Computed values

Task: estimate the r2SCAN result for chalcopyrite magnesium silicon phosphide.
Answer: volume 20.9 Å^3/atom
Measurements on it find a volume of 20.65 Å³/atom (diffraction).